{"formula": "SnO2", "sg": "P6222", "xc": "HSE06@PBE", "calculated minimum direct energy gap [eV]": 3.553, "experimental value": "SnO2 (P42/mnm): band gap = 3.5 eV (n-type electrode)"}
{"formula": "Al3P2As", "sg": "Imm2", "case": "+2% uniaxial strain along [001]", "xc": "AM05", "calculated minimum direct energy gap [eV]": 1.536}
{"formula": "GaBAs₂", "sg": "P6̄m2, No. 187", "case": "lattice fixed to that of GaBP₂", "xc": "DFT-LDA", "calculated minimum direct energy gap [eV]": 0.573}
{"formula": "2H-aluminium phosphide", "case": "+2.25% shear, axes [112̄0] and [0001]", "xc": "TASK", "calculated minimum direct energy gap [eV]": 3.768, "experimental value": "unstrained AlP (F-43m): smallest direct gap = 3.6 eV (298 K)"}
{"formula": "Ga₄InAs₅", "sg": "Imm2, No. 44", "case": "lattice fixed to that of InGa₄P₅", "xc": "DFT (PBE)", "calculated minimum direct energy gap [eV]": 0.738, "experimental value": "Ga0.8In0.2As (alloy, F-43m): band gap = 1.13 eV (film, 300 K, direct, epitaxial single crystal on (100) GaAs, n = 1e17 to 1e18 cm-3, electroreflectance)"}
{"formula": "anatase (titania)", "case": "+3% biaxial strain in (001), no Poisson relaxation", "xc": "r2SCAN0", "calculated minimum direct energy gap [eV]": 4.837, "experimental value": "unstrained TiO2 (anatase, I41/amd): smallest direct gap = 3.5 eV"}
{"formula": "GeSiN₂O", "sg": "Cm, No. 8", "xc": "HSE06@PBE", "calculated minimum direct energy gap [eV]": 4.927}
{"formula": "SnSi₇", "sg": "P4̄3m, No. 215", "xc": "HSE06@PBE", "calculated minimum direct energy gap [eV]": 0.726}
{"formula": "LAO (LaAlO₃)", "sg": "I4/mcm, No. 140", "case": "uniaxially strained by +2% along [001]", "xc": "r2SCAN meta-GGA", "calculated minimum direct energy gap [eV]": 3.967, "experimental value": "unstrained LaAlO3 (perovskite, R-3c): band gap = 5.6 eV"}
{"formula": "Ga₂SnO₄", "sg": "Ama2, No. 40", "case": "+6.75% shear, axes [001] and [100]", "xc": "PW91", "calculated minimum direct energy gap [eV]": 3.083}
{"formula": "BiNa₂SbO₆", "sg": "R3, No. 146", "xc": "PBE0@PBE", "calculated minimum direct energy gap [eV]": 4.011}
{"formula": "Ti₃SrBa₂O₉", "sg": "P3m1, No. 156", "case": "(001) in-plane biaxial strain of +0.75%", "xc": "DFT (PBE)", "remark": "doubtful: the cells may differ in a second way, such as a distortion that only some of them made, so their differences needn't come from the stated change", "calculated minimum direct energy gap [eV]": 2.625}
{"formula": "ruthenium disulphide (RuS₂)", "sg": "Pnnm, No. 58", "xc": "LAK", "calculated minimum direct energy gap [eV]": 1.560, "experimental value": "RuS2 (Pa-3): smallest direct gap = 1.85 eV"}
{"formula": "Sn₂PbSrO₆", "sg": "P4/mmm, No. 123", "xc": "WC", "calculated minimum direct energy gap [eV]": 2.262}
{"formula": "3C-gallium(III) phosphide", "xc": "PBE0", "calculated minimum direct energy gap [eV]": 3.072, "experimental value": "smallest direct gap = 2.78 eV (E0 end point of the alloy series)"}
{"formula": "Ca4PBiO", "sg": "I4mm", "case": "+1% biaxial strain in the (100) plane, other dimensions held", "xc": "HSE06@PBE", "calculated minimum direct energy gap [eV]": 2.034}
{"formula": "cubic rubidium hexabromostannate", "case": "P = 3 GPa", "xc": "optB86b-vdW", "calculated minimum direct energy gap [eV]": 0.787}
{"formula": "FeC2N2S2", "sg": "C2/m", "xc": "DFT-LDA", "calculated minimum direct energy gap [eV]": 0.751}
{"formula": "Ga₃InTe₄", "sg": "P3m1, No. 156", "case": "uniaxially strained by +2% along [11̄00]", "xc": "PBE+D3(BJ)", "remark": "doubtful: the gap is so narrow that the bands may be crossed or inverted", "calculated minimum direct energy gap [eV]": 0.063}
{"formula": "Tl3SbTe3", "sg": "R3m", "xc": "GW (G₀W₀@PBE)", "calculated minimum direct energy gap [eV]": 0.999}
{"formula": "1T-tin(IV) selenide", "sg": "P3̄m1, No. 164", "case": "P = 2 GPa", "xc": "rSCAN", "calculated minimum direct energy gap [eV]": 1.073, "experimental value": "SnSe2 (CdI2 type, P-3m1) at ambient pressure: smallest direct gap = 1.97 eV (single crystal, 77 K, allowed direct transitions, optical absorption edge)"}
{"formula": "Zr₂HfSr₃O₉", "sg": "P4/mmm, No. 123", "xc": "HSE06 hybrid DFT", "calculated minimum direct energy gap [eV]": 5.340}
{"formula": "BaSrHf2O6", "sg": "P4/mmm", "case": "+2% uniaxial strain along [110]", "xc": "HSE06@PBE", "calculated minimum direct energy gap [eV]": 5.559}
{"formula": "antifluorite lithium telluride", "xc": "r2SCAN+D3(BJ)", "calculated minimum direct energy gap [eV]": 3.910}